When AlYCO in #186 is calculated with MACE-MPA-0 (machine-learned potential), the enthalpy of formation is -1.7 eV per atom.
When HfTi3O8 in Immm is calculated with DFT (r2SCAN), the mixing energy relative to TiO2 and HfO2 in the P42/mnm structure is 19.49 meV atom⁻¹.
When NiFe2Mn(100) surface in #139 (6.9-Å-thick slab) is calculated with hybrid DFT (HSE06) (remark: doubtful: it includes the strain energy of another functional's geometry), the γ_surf is 1.5 J/m2.
We ran hybrid DFT (HSE06) on InAu2La(11-20) surface in #194 (12.0-Å-thick slab) and found that its computed energy band gap is 0.0 eV.
When HgCd2Se2Te in #44 is calculated with Stillinger-Weber (force field) (remark: without LO-TO splitting), the top zone-centre optical mode is 247 cm-1.
When a 2D sheet of ScSiSe3 in #148 (N = 4 layers) is calculated with DFT (LDA), the EA is 5.1 eV.
We ran rVV10 on a 2D sheet of HfTeHI in #160 (N = 2 layers) and found that its computed energy band gap is 0.7 eV.
We ran DFT (r2SCAN) on Cr4Mo2V3(10-10) surface in #164 (14.4-Å-thick slab) and found that its WF is 4.0 eV.
When the neutral V_Zr defect in Nb5ZrN6 in #187 (vs. pure elements, 48 atoms/cell) is calculated with r2SCAN+SOC (remark: doubtful: it includes the strain energy of another functional's geometry), the E_f is 1.9 eV.
We ran PBEsol+DMFT on the neutral V_Mg defect in Fe2Mg in #227 (24-atom simulation cell) and found that its largest screened d-shell local moment in the paramagnetic phase is 1.913 μB and its max. d-shell μ_inst is 2.403 μB.
We ran DFT-PBEsol on a (11-20)-oriented slab of AlZnPS (thickness: approx. 13 Å, indexing: ordered cell, substitution: N for outermost P) and found that its computed energy band gap is 1.7 eV.
When the (110) surface of Ba2CaWO6 in Fm-3m (11.8 Å film) is calculated with hybrid DFT (HSE06), the EA is 2.0 eV.
We ran DFT-PBEsol on the neutral Pt_Al defect (site 2 of 2) in Al3Pt12Nb in #123 (32-atom simulation cell) and found that its DOS near E_F (about ±0.4 eV) is 0.607 states/eV per atom.
When perovskite TaKO3 is calculated with HSE12, the computed largest eigenvalue gap in the neighborhood of the Fermi level is 4.053 eV and the computed energy separation between the highest filled and lowest empty states is 4.053 eV. Experimentally, TaKO3 (Pm-3m) has a band gap of 3.57 eV (cubic perovskite, electroreflectance).
When Hf4C2SbAs in P-6m2 is calculated with hybrid DFT (HSE06), the computed energy band gap is 0.0 eV.
We ran DFT (r2SCAN) on Ga3ZnAg4Ca2 in #115 and found that its DOS near E_F (about ±0.4 eV) is 0.439 states/eV per atom.
When SnCu2Sc2(101) surface in #127 (7.8-Å-thick slab) is calculated with hybrid DFT (HSE06), the WF is 3.1 eV.
We ran PET-OMat-S (machine-learned potential) on InCuPt2 in #139 and found that its incompressibility is 168 GPa.
When the neutral v_V defect in V2Al2O7 in #15 (vs. pure elements, 44 atoms/cell) is calculated with DFT (r2SCAN) (remark: doubtful: it includes the strain energy of another functional's geometry), the E_f is 6.4 eV.
We ran DFT-PBEsol on Sn2KS4 in #8 and found that its effective mass of electrons is 0.77 m₀.
When CaSr2Ba3 in #6 is calculated with PET-OMAD-S (machine-learned potential), the shear modulus (VRH average) is 5.00 GPa, the Young's modulus E in the Hill approximation is 12.81 GPa, the frequency of the highest optical mode at Γ in the computed cell is 103.3 cm-1, the mixing energy relative to Ba5Ca and Sr5Ca in the P-62m structure is 4.794 meV atom⁻¹, the ν_VRH is 0.281 and the v_L (polycrystal) is 2.242 km s⁻¹.
When the neutral V_Ca defect (16-fold site) in Al2Pt7Ca3 in #12 (vs. pure elements, 36 atoms/cell) is calculated with hybrid DFT (HSE06) (remark: doubtful: it includes the strain energy of another functional's geometry), the E_f is 2.5 eV.
We ran DFT (r2SCAN) on the neutral V_Sb defect (3-fold site) in Sb4O5Br2 in #14 (44-atom simulation cell) and found that its computed largest eigenvalue gap in the neighborhood of the Fermi level is 1.417 eV and its computed energy separation between the highest filled and lowest empty states is 0.322 eV. In experiments on undoped Sb4O5Br2 (P21/c), the band gap is 3.4 eV (powder, UV-vis absorption edge).
We ran DFT-PBEsol on Ag3Pd in #59 and found that its DOS near E_F (about ±0.2 eV) is 0.259 states/eV per atom.
When SnHf6C(11-20) surface in #148 (12.7-Å-thick slab) is calculated with DFT-PBEsol, the WF is 3.7 eV.
We ran r2SCAN+D4 on a neutral Li interstitial in BaSrAl4O8 in Imm2 (28-atom cell, from the pure elements) (remark: doubtful: it includes the strain energy of another functional's geometry) and found that its E_f is 1.7 eV.
We ran HSEsol on the Li_Sn defect (site 1 of 3) in Sn4AuSb3 in #31 (1/16 substitution) and found that its DOS near E_F (about ±0.4 eV) is 0.154 states/eV per atom.
We ran DFT (r2SCAN) on PbSnSr8O12 in #148 and found that its effective mass of electrons is 0.48 m₀.
When Co4Hf2ScSi4 in #12 is calculated with r2SCAN+SOC, the DOS near E_F (about ±0.4 eV) is 0.595 states/eV per atom.
We ran hybrid DFT (HSE06) on Al2Ga3Y(11-20) surface in #164 (6.8-Å-thick slab) and found that its computed energy band gap is 0.0 eV.
When the Ti_Zr defect in PdZrSi in #62 (1/8 substitution) is calculated with DFT (LDA) (remark: doubtful: it includes the strain energy of another functional's geometry), the substitutional energy is 0.6 eV.
When the (10-10) surface of Ti2FeAl3 in P63/mmc (4.4 Å film) is calculated with DFT (r2SCAN) (remark: doubtful), the WF is 4.1 eV.